compound & symmetry & functional & mean atomic volume [Å³ per atom] & measured \\
\hline
Sr2AuTaO6 & No. 87 & r²SCANh & 14 & - \\
NaBiHf2O6 & No. 146 & HSE06 & 13 & - \\
LiCu5Si2 & P4/mmm & r²SCAN & 12 & - \\
RbAlO2 & I-42d & r²SCAN & 15 & RbAlO2 (Fd-3m): volume 15.47 Å³/atom (diffraction) \\
LuY2O4Br & No. 166 & HSE06 & 16 & - \\
C2N4S2 & No. 14 & r²SCAN+D4 & 16 & - \\
Ni7B8 & No. 71 & GGA-PBE & 8 & - \\
KTbO2 & No. 166 & r²SCAN & 16 & - \\
CsCdAuS2 & No. 67 & HSE06 & 30 & volume 27.93 Å³/atom (diffraction) \\
Th4Mn6Ge4C3 & C2/m & r²SCAN & 18 & - \\
CoPdBr5 & No. 15 & r²SCAN+rVV10 & 25 & - \\
TlCrCl3 & I4/m & GGA-PBE & 28 & - \\
MgTi2I6 & R-3m & r²SCAN+rVV10 & 34 & - \\
SrMo2O7 & No. 67 & r²SCAN & 17 & - \\
URhSi & No. 62 & r²SCAN & 18 & - \\
Ag2AuSbTe3 & No. 9 & r²SCAN+rVV10 & 28 & - \\
WMoB2 & No. 38 & r²SCAN & 10 & - \\
full-Heusler Ba2AuSb & - & r²SCAN+rVV10 & 34 & - \\
Ag6W4S11 & No. 11 & r²SCAN & 22 & - \\
Cu3AuSc4O12 & Pm & r²SCAN & 11 & - \\
Tl3Cu2O4Br & No. 123 & r²SCAN+rVV10 & 16 & - \\
LiMgCuGe & F-43m & GGA-PBE & 15 & - \\
ThNb4C4 & No. 87 & r²SCAN & 14 & - \\
SiH4 & No. 14 & r²SCAN+D3 & 12 & - \\
URh2Ge2 & No. 129 & r²SCAN & 18 & - \\
Li10Mn2O7 & C2 & GGA-PBE & 10 & - \\
Sc3CNF2 & No. 160 & r²SCAN+rVV10 & 12 & - \\
HfZr2W6 & I41/amd & r²SCAN & 18 & - \\
SrCaTe2 & No. 62 & GGA-PBE & 36 & - \\
Ac2CuTiO6 & P21/c & r²SCAN+U & 13 & - \\
TlCl & P63/mmc & r²SCAN+rVV10 & 32 & TlCl (Pm-3m): volume 29.68 Å³/atom (diffraction) \\
Co2(OH)3Cl & No. 166 & r²SCAN & 11 & - \\